DFT results

compound; space group; case; method; remark; theoretical VBM–CBM gap [eV]; experimental value
ordered Ba0.5Ca0.5TiO3; P4/mmm, no. 123; under biaxial strain of +1.5% in the (001) plane, other dimensions fixed; PBE; -; 1.75; -
ordered BaHf0.5Zr0.5O3; P4/mmm, no. 123; under an applied pressure of 3 GPa; PBEsol; -; 3.32; -
α-cristobalite germanium dioxide; P41212, no. 92; -; r²SCAN0; -; 6.27; GeO2 (rutile, P42/mnm): band gap = 4.68 eV (10 K, optical absorption)
tellurium dioxide (TeO2); P43212, no. 96; -; HSE06@PBE; -; 3.88; optical gap = 3.75 eV (α)
ordered Si2.5Ge0.5C2; Imm2, no. 44; biaxial ε∥ = -1.5%, (001) plane; SCAN; -; 0.00; -
Fe2PtNi; Pmmm, no. 47; biaxial ε∥ = +1.5%, (010) plane; LDA; -; 0.00; -
2H-CuAlO2; P63/mmc; +2.4% biaxial strain in the (0001) plane, other dimensions held; PBE; -; 1.86; -
ordered Cd0.5Zn0.5O; P3m1, no. 156; -; HSE06; -; 1.47; -
KBaH3; Pm-3m; -; PBE0@PBE; -; 3.54; -
ordered In0.5Ga0.25Al0.25N; Pm, no. 6; [010] axis strained uniaxially by +1%; HSE06@PBE; -; 1.70; -
LuCuNBr; P3m1; on the lattice of LuCuNI; GW (G0W0@PBE); doubtful; 2.24; -
InScN2; P3m1; -; HSE06; -; 2.51; -
FePtPdNi; Pmmm, no. 47; [010] axis strained uniaxially by +1%; PBE; -; 0.00; -
Co2PtCu; Cm, no. 8; -; r2SCAN; -; 0.00; -
zinc silicon nitride (ZnSiN2); R3m, no. 160; biaxial ε∥ = -0.8%, (0001) plane; PBE0@PBE; -; 2.78; -
W3S5Se; -; freestanding sheet, uniaxial strain of +2.25% parallel to the shortest primitive vector; GLLB-SC; -; 2.12; -